{"compound": "HfZr3N4", "space_group": "P-3m1", "system": "under 4 GPa", "method": "DFT-PBEsol", "density of states within about 0.4 eV of the Fermi level [states/eV per atom]": 0.255}
{"compound": "rock salt SrS", "space_group": "Fm-3m", "system": "+3% [001] uniaxial strain", "method": "DFT-PBEsol", "hole mass (harmonic mean over directions) [m_e]": 0.507, "energy relative to the unstrained cell [meV/atom]": 7.612, "uniaxial stress, positive in tension [GPa]": 2.896}
{"compound": "Mn2PI", "space_group": "P3m1", "method": "rVV10", "density of states at the Fermi level [states/eV per atom]": 0.494, "mean Fermi velocity [10⁵ m/s]": 1.696, "largest spin moment on one atom [μB]": 3.455}
{"compound": "Ga5AlN6", "space_group": "Cm", "method": "PBE+D3(BJ)", "mean electron effective mass [m_e]": 0.19}
{"compound": "HfTiO4", "space_group": "Pmn21", "system": "under 20 GPa", "method": "SCAN", "calculated smallest direct gap [eV]": 3.013}
{"compound": "NaCdSb", "space_group": "P4/nmm", "method": "PET-OMAD-S (machine-learned potential)", "remark": "without LO-TO splitting", "highest zone-center phonon frequency [cm-1]": 152}
{"compound": "Ga3Te2S", "space_group": "P-3m1", "system": "P3m1 ordering, 17% unlike pairs", "method": "DFT-PBEsol", "calculated band gap [eV]": 0.00}
{"compound": "MgSn3O4", "space_group": "P4mm", "method": "DFT (LDA)", "hole mass (harmonic mean over directions) [m_e]": 0.969}
{"compound": "Na2CaSnO4", "space_group": "C2/m", "system": "under biaxial strain of -0.8% in the (010) plane", "method": "PET-OMAD-S (machine-learned potential)", "energy relative to the unstrained cell [meV/atom]": 0.863, "mean in-plane stress, positive in tension [GPa]": -1.372}
{"compound": "RbCl", "space_group": "Pm-3m", "system": "biaxially strained by +2.4% in the (110) plane, cell otherwise fixed", "method": "RPBE", "energy relative to the unstrained cell [meV/atom]": 3.913, "mean in-plane stress, positive in tension [GPa]": 0.560}
{"compound": "GaPO4", "space_group": "I-4", "system": "on the lattice of AlPO4", "method": "MACE-MPA-0 (machine-learned potential)", "bulk modulus [GPa]": 24}
{"compound": "litharge (PbO)", "method": "GW (G0W0 from PBE)", "calculated smallest direct gap [eV]": 2.302, "measured": "smallest direct gap = 2.84 eV (300 K, optical absorption)"}
{"compound": "ScCd2", "space_group": "P6/mmm", "system": "under 3 GPa", "method": "SevenNet-0 (machine-learned potential)", "lowest optical phonon at the zone centre (negative if imaginary) [cm⁻¹]": 44.47}
{"compound": "FeGe2", "space_group": "Fmmm", "system": "biaxially strained by +2% in the (110) plane, cell otherwise fixed", "method": "DFT-PBEsol", "mean in-plane stress, positive in tension [GPa]": 6.605}
{"compound": "Ag3Cu3Sn2", "space_group": "Pm", "system": "+3% biaxial strain in the (001) plane, other dimensions held", "method": "PET-OMAD-S (machine-learned potential)", "energy relative to the unstrained cell [meV/atom]": 17.99, "mean in-plane stress, positive in tension [GPa]": 5.432}
{"compound": "Pt3ZnO6", "space_group": "Cmmm", "method": "revTPSS", "calculated smallest direct gap [eV]": 0.419}
{"compound": "FePtPdNi", "space_group": "Pmmm", "method": "MACE-MPA-0 (machine-learned potential)", "volume [Å³/atom]": 13.7}
{"compound": "Fe2CoPt3Ni2", "space_group": "Cmmm", "method": "DFT-PBEsol", "calculated band gap [eV]": 0.00}
{"compound": "TaGeSi", "space_group": "Fdd2", "system": "+1.5% uniaxial strain along [100], other dimensions held", "method": "SCAN", "density of states within about 0.2 eV of the Fermi level [states/eV per atom]": 0.278}
{"compound": "β-BeO", "method": "RPBE", "mean electron effective mass [m_e]": 0.59}
{"compound": "wurtzite AlP", "space_group": "P63mc", "method": "HSE06@PBE", "calculated band gap [eV]": 2.68, "measured": "AlP (F-43m): band gap = 2.5 eV (0 K)"}
{"compound": "HfTi3O8", "space_group": "C2/m", "system": "+1.5% shear strain between [100] and [010]", "method": "GFN1-xTB (tight binding)", "hole mass (harmonic mean over directions) [m_e]": 0.843, "energy relative to the unstrained cell [meV/atom]": 0.636, "shear stress [GPa]": 1.396}
{"compound": "Al6P5As", "space_group": "Cm", "method": "GFN1-xTB (tight binding)", "volume [Å³/atom]": 22.8}
{"compound": "AgCuAl2", "space_group": "Cm", "system": "+1.6% [001] uniaxial strain", "method": "DFT-PBEsol", "calculated band gap [eV]": 0.00}
{"compound": "TiVO4", "space_group": "I-4m2", "system": "under biaxial strain of +3.6% in the (001) plane", "method": "DFT-PBE", "volume [Å³/atom]": 11.6}
{"compound": "CaBi2", "space_group": "Cmcm", "method": "BLYP", "remark": "doubtful", "density of states within about 0.2 eV of the Fermi level [states/eV per atom]": 0.426}
{"compound": "Sc2InAlO6", "space_group": "R3", "system": "under biaxial strain of -1% in the (0001) plane", "method": "DFT-r2SCAN", "strain normal to the (0001) plane [%]": 0.858}
{"compound": "In5GaSe6", "system": "sheet, +4.8% biaxial strain in its plane", "method": "DFT (LDA)", "electron affinity [eV]": 5.06}
{"compound": "FePdSi4", "space_group": "R-3m", "system": "under biaxial strain of -0.75% in the (0001) plane", "method": "DFT-r2SCAN", "strain normal to the (0001) plane [%]": 0.546}
{"compound": "PtNiSi2", "space_group": "Pmn21", "system": "under biaxial strain of -0.8% in the (100) plane", "method": "DFT-PBE", "longest distance from Pt to its first shell of neighbours [Å]": 2.829, "strain normal to the (100) plane [%]": 1.002}
{"compound": "Ti3HfCN3", "space_group": "R3m", "system": "under biaxial strain of +2% in the (0001) plane", "method": "GFN1-xTB (tight binding)", "volume [Å³/atom]": 10.0}
{"compound": "Co3NiAl4", "space_group": "R3", "method": "DFT-PBE", "density of states within about 0.2 eV of the Fermi level [states/eV per atom]": 0.763}